Computed values

When GaN (P63mc) is measured, the volume is 11.52 Å³/atom (diffraction). Within DFT-PBE, zinc-blende GaN is found to have a volume of 11.8 Å³/atom. Within DFT-PBEsol, Co<sub>3</sub>PtSi<sub>4</sub> (Amm2) (+1% biaxial strain in the (010) plane) is found to have a lattice constant a of 3.466 Å, a lattice constant b of 5.581 Å, a lattice constant c of 9.787 Å, a density of 8.495 g/cm³, a mean distance to the nearest neighbour of 2.345 Å and a shortest distance from Co to its first shell of neighbours of 2.310 Å. Within optB88-vdW, Al<sub>2</sub>HfO<sub>6</sub>Zn (P-3m1) is found to have a hole mass (harmonic mean over directions) of 1.760 m_e. MoS<sub>9</sub>W<sub>2</sub> (P-3m1) was studied in AM05, where its formation energy equals -0.02 eV/atom.